| crystal | symmetry | theory | result | experiment |
|---|---|---|---|---|
| BaCl₅Mn | Pmmm, No. 47 | r2SCAN+U | largest atomic moment 3.75 μB; magnetisation 0.00 T; lead of parallel spins over the best other order -65 meV per magnetic atom | - |
| Li₂O₄W(IV) | - | PBE | computed band gap 3.74 eV | Li2WO4 (R-3): optical gap 3.5 eV (indirect allowed Tauc fit, UV-Vis Kubelka-Munk Tauc plot) |
| C₂O₂PTa₄ | P6₃/mmc, No. 194 | r2SCAN+rVV10 | computed band gap 0.00 eV | - |
| Cl₂Fe₂O₄Sr₃ | I4/mmm, No. 139 | r2SCAN+U | largest atomic moment 3.40 μB; magnetisation 0.00 T; lead of parallel spins over the best other order -130 meV per magnetic atom | ordered moment 2.82 μB (for Fe) |